ZnSnSe2 (space group R3m, no. 160), Al replacing Zn (AlZn), 25% Al by LDA → computed largest gap near EF 0.385 eV, computed electronic gap between occupied and empty levels 0.000 eV
ordered ScGa0.5Al0.5O3 (space group R3, no. 146) by revTPSS → computed largest gap near EF 4.632 eV, computed electronic gap between occupied and empty levels 4.632 eV
Sn3HfO8 (space group Cmmm, no. 65), neutral H interstitial (H_{i}), 24-atom cell by PBE → computed largest gap near EF 1.719 eV, computed electronic gap between occupied and empty levels 0.000 eV
ordered Hg0.5Zn0.5S (space group P3m1, no. 156) by HSEsol → computed largest gap near EF 0.915 eV, computed electronic gap between occupied and empty levels 0.915 eV
TlRbTe (space group Pnma, no. 62) by HSE06 → computed largest gap near EF 1.766 eV, computed electronic gap between occupied and empty levels 1.766 eV
ordered GaSe0.625S0.375 (space group P1, no. 1) by MS2 → computed largest gap near EF 1.526 eV, computed electronic gap between occupied and empty levels 1.526 eV
AlIn2As3 (space group I-4m2, no. 119) by PBEsol+D3(BJ) (remark: doubtful) → computed largest gap near EF 0.270 eV
NaSnP (space group P63mc), neutral Sn interstitial, 24-atom cell by PBEsol → computed largest gap near EF 0.245 eV, computed electronic gap between occupied and empty levels 0.245 eV; vs observed: undoped NaSnP (P63mc): band gap 0.95 eV (powder, diffuse reflectance)